DFT results

AuAlGa (No. 216), 1/1 SL by DFT-r2SCAN => bulk modulus B_0 109 GPa
ZnCdTe₂ (No. 115) by DFT (LDA) => bulk modulus B_0 50 GPa
Al3Ag (P4/mmm) by DFT-PBEsol => bulk modulus B_0 93 GPa
HgAlGaS₄ (No. 82) by DFT-PBEsol => bulk modulus B_0 41 GPa
WGeTi (No. 107) by DFT-r2SCAN => bulk modulus B_0 194 GPa
NaCl-type ScAs by DFT-r2SCAN => bulk modulus B_0 92 GPa
Ge-I by DFT-PBEsol => bulk modulus B_0 68 GPa; vs expt.: bulk modulus = 77.2 GPa
HfNbC₂ (No. 141) by DFT-r2SCAN => bulk modulus B_0 280 GPa
fluorite-type SrCl₂ (No. 225), 1.5 GPa by DFT-PBEsol => bulk modulus B_0 45 GPa; vs expt.: SrCl2 (fluorite, Fm-3m) at ambient pressure: bulk modulus = 37.04 GPa (single crystal, 300 K, isothermal, resonance)
diamond cubic Si (Fd-3m), at 8 GPa by DFT-PBE => bulk modulus B_0 121 GPa; vs expt.: Si (Fd-3m) at ambient pressure: bulk modulus = 99 GPa (experimental reference value)
ScCu₂Si₂ (No. 139) by DFT-PBEsol => bulk modulus B_0 134 GPa
NaInO₂ (No. 166) by DFT-PBEsol => bulk modulus B_0 100 GPa
face-centered cubic Ir by PET-OMAD-S (machine-learned potential) => bulk modulus B_0 386 GPa; vs expt.: bulk modulus = 371 GPa (fcc, 298 K, annealed)
NbIr3 (Pm-3m) by PET-OMAD-S (machine-learned potential) => bulk modulus B_0 304 GPa
IrCu (P-6m2) by DFT-r2SCAN => bulk modulus B_0 258 GPa
BeZnS₂ (No. 160) by PET-OMAD-S (machine-learned potential) => bulk modulus B_0 84 GPa
B2 MgAg (Pm-3m) by DFT-PBEsol => bulk modulus B_0 73 GPa; vs expt.: bulk modulus = 66.2 GPa (beta', single crystal, 250 K, from single-crystal elastic constants)
RhCuIn₂ (No. 123) by DFT-PBEsol => bulk modulus B_0 132 GPa
rocksalt AgCl by DFT-PBEsol => bulk modulus B_0 57 GPa; vs expt.: bulk modulus = 44 GPa
YAgO2 (P63/mmc) by DFT (LDA) => bulk modulus B_0 128 GPa
B2 CoGa, fixed CoAl cell by MACE-MPA-0 (machine-learned potential) => bulk modulus B_0 215 GPa
AlSb (F-43m), +1.5% biaxial strain in the (110) plane by DFT-PBEsol => bulk modulus B_0 49 GPa; vs expt.: unstrained AlSb (F-43m): bulk modulus = 58.2 GPa
rocksalt KCl (No. 225) by DFT-PBEsol => bulk modulus B_0 19 GPa; vs expt.: bulk modulus = 18.1 GPa (adiabatic)
zircon-type LuPO₄ (No. 141), 6 GPa by PET-OMAD-S (machine-learned potential) => bulk modulus B_0 193 GPa; vs expt.: LuPO4 (I41/amd): bulk modulus = 184 GPa (powder, high-pressure X-ray diffraction)
Zn₂SeTe (No. 115), (001) plane strained biaxially by -2.4% by DFT-PBEsol => bulk modulus B_0 63 GPa
Ti₃NbC₄ (No. 221) by DFT-PBEsol => bulk modulus B_0 282 GPa
SnSb (No. 225), fixed SnAs cell by PET-OMat-S (machine-learned potential) => bulk modulus B_0 122 GPa
ScAlN₂ (No. 166), (0001) plane strained biaxially by -2.4% by DFT-PBEsol => bulk modulus B_0 273 GPa
HfTaC₂ (No. 164) by DFT-PBEsol => bulk modulus B_0 266 GPa
Ti₂CN (No. 123) by DFT-PBEsol => bulk modulus B_0 286 GPa
zincblende CdSe, (001) plane strained biaxially by +1.6% by DFT-PBEsol => bulk modulus B_0 50 GPa; vs expt.: unstrained CdSe (wurtzite, P63mc): bulk modulus = 53 GPa
CsCl-type ScAu by DFT-PBEsol => bulk modulus B_0 117 GPa